DFT results

Task: estimate the PBE+U result for Eu<sub>2</sub>ZnGe<sub>3</sub> (P-3m1).
Answer: energy of formation -0.54 eV/atom

Task: estimate the PET-OMat-S (machine-learned potential) result for ReAuZn<sub>2</sub> (P4/mmm) (remark: without LO-TO splitting).
Answer: top optical phonon 201 cm-1

Task: estimate the PBEsol result for In3AsSb2 (Imm2) (+1.5% uniaxial strain along [100], other dimensions held).
Answer: energy relative to the unstrained cell 1.658 meV/atom and uniaxial stress, positive in tension 1.104 GPa

Q: What does PBEsol give for ordered ZrGe<sub>0.5</sub>Si<sub>0.5</sub>O<sub>4</sub> (C2)?
A: The density is 2.342 g/cm³, the mean distance to the nearest neighbour is 1.727 Å, the lattice constant a is 8.345 Å, the lattice constant b is 8.357 Å, the lattice constant c is 8.359 Å and the β of the conventional cell is 90.07 °.

Task: estimate the PBEsol result for a sheet of PbO (+1.5% biaxial strain in its plane).
Answer: energy relative to the unstrained cell 2.430 meV/atom and mean in-plane stress, positive in tension 0.794 N/m

Q: What does LDA give for ordered Ge<sub>0.2</sub>Si<sub>0.8</sub>C (R3m) (pressurized to 1.5 GPa)?
A: The volume is 10.2 Å³/atom.

Task: estimate the LDA result for silver antimony selenide (AgSbSe<sub>2</sub>) (P4/mmm) (+1.5% axial strain in the [110] direction).
Answer: volume 22.9 Å³/atom

Task: estimate the PBE result for Ba<sub>2</sub>ZrSnO<sub>6</sub> (P4/mmm).
Answer: volume 14.9 Å³/atom

Q: What does PBEsol give for ThHf2O6 (C2/c) (on the lattice of ThTi2O6)?
A: The mean electronic relative permittivity is 4.904 and the long-wavelength refractive index (mean over directions) is 2.215.

Task: estimate the r²SCAN result for Nb<sub>2</sub>CN (R-3m).
Answer: density of states within about 0.4 eV of the Fermi level 0.295 states/eV per atom and energy relative to the Imma order -21.92 meV/atom

Q: What does MACE-MPA-0 (machine-learned potential) give for In3GaTe2Se2 (F222)?
A: The volume is 30.5 Å³/atom.

Task: estimate the PBEsol result for AlRh<sub>2</sub> (I4/mmm).
Answer: lowest optical phonon at the zone centre (negative if imaginary) 121.0 cm⁻¹

Task: estimate the Stillinger-Weber (force field) result for Hg<sub>3</sub>S<sub>2</sub>Te (I-4m2) (same cell size and shape as Cd<sub>3</sub>S<sub>2</sub>Te).
Answer: shear modulus (Hill average) 17.85 GPa, Young's modulus (Hill average) 48.43 GPa, elastic constant C11 75.37 GPa, elastic constant C12 41.11 GPa, elastic constant C13 49.54 GPa and elastic constant C33 77.91 GPa

Task: estimate the LDA result for ordered ZnS<sub>0.6</sub>Se<sub>0.2</sub>Te<sub>0.2</sub> (R3m) ((0001) biaxial strain, ε<sub>∥</sub> = -3.6%, ε<sub>⊥</sub> = 0).
Answer: energy relative to the unstrained cell 32.35 meV/atom and mean in-plane stress, positive in tension -7.426 GPa

Task: estimate the PBEsol result for a sheet of Cd2SSe.
Answer: mean in-plane Young's modulus of the sheet 64.57 N/m

Task: estimate the PBE+D3(BJ) result for SnGeGaSb3Te8 (Pm) (-1.2% uniaxial strain along [010]).
Answer: lattice constant a 7.277 Å, lattice constant b 4.111 Å, lattice constant c 13.68 Å, density 6.780 g/cm³, mean distance to the nearest neighbour 2.916 Å and shortest distance from Sn to its first shell of neighbours 3.007 Å

Task: estimate the TPSS result for an isolated sheet of CdInAlSe<sub>4</sub>.
Answer: mean electron mass 0.16 m_e

Task: estimate the GW (G₀W₀@PBE) result for gallium nitride (GaN) (+1.5% axial strain in the [11-20] direction).
Answer: computed band gap 2.95 eV
As measured, unstrained GaN (wurtzite, P63mc) has a band gap of 3.5 eV (300 K).

Q: What does GW (G₀W₀@LDA) give for cubic sodium sulfide?
A: The computed smallest direct gap is 4.270 eV.

Q: What does PBEsol give for ordered Cd<sub>0.5</sub>Zn<sub>0.5</sub>Sn<sub>2</sub>O<sub>5</sub> (Amm2)?
A: The energy of formation is -1.56 eV/atom.

Q: What does optB86b-vdW give for FePtNi (P3m1) (+3% equibiaxial strain in (0001))?
A: The volume is 13.4 Å³/atom.

Task: estimate the GW (G₀W₀@PBE) result for antifluorite lithium sulfide (Fm-3m).
Answer: computed band gap 5.07 eV

Task: estimate the vdW-DF-cx result for ordered IrGe<sub>0.25</sub>Si<sub>0.75</sub> (R3) (same cell size and shape as Co<sub>4</sub>GeSi<sub>3</sub>) (remark: doubtful).
Answer: density of states within about 0.2 eV of the Fermi level 0.071 states/eV per atom

Q: What does r²SCAN give for ordered BaZr<sub>0.5</sub>Ti<sub>0.5</sub>O<sub>3</sub> (Fm-3m)?
A: The volume is 13.8 Å³/atom.

Q: What does PBEsol give for an isolated sheet of MoTe<sub>4</sub>Br (uniaxial strain of -1% in the sheet plane, transverse to the shortest primitive vector)?
A: The transverse strain in the plane is 0.024 %.

Q: What does r²SCAN give for HfSi3C4 (P3m1)?
A: The computed band gap is 1.41 eV.

Q: What does LDA give for GeSi<sub>11</sub> (P-4m2) (+1.2% equibiaxial strain in (001)) (remark: doubtful: the gap is so narrow that the bands may be inverted)?
A: The mean electron mass is 0.26 m_e.

Task: estimate the SevenNet-l3i5 (machine-learned potential) result for IrVO<sub>4</sub> (P-42<sub>1</sub>m) (remark: doubtful: it relaxed to a cell whose proportions differ from the given one's by over 8%).
Answer: lowest optical phonon at the zone centre (negative if imaginary) 135.5 cm⁻¹

Q: What does PBE give for Ge3Si3N8 (Cc) (+2.4% biaxial strain in the (001) plane)?
A: The lattice constant a is 8.246 Å, the lattice constant b is 14.24 Å, the lattice constant c is 5.756 Å, the density is 4.071 g/cm³, the mean distance to the nearest neighbour is 1.788 Å and the shortest distance from N to its first shell of neighbours is 1.756 Å.

Q: What does PBEsol give for K2YCuI6 (Fm-3m)?
A: The volume is 38.4 Å³/atom.

Q: What does PBE+D3(BJ) give for HfPt<sub>2</sub>S<sub>6</sub> (C2/m)?
A: The volume is 19.3 Å³/atom.

Q: What does AM05 give for cubic CsPbBr3 (Pm-3m) (-0.75% biaxial strain in the (001) plane)?
A: The volume is 41.6 Å³/atom.
Experiment gives unstrained CsPbBr3 (Pm-3m) a volume of 40.45 Å³/atom (diffraction).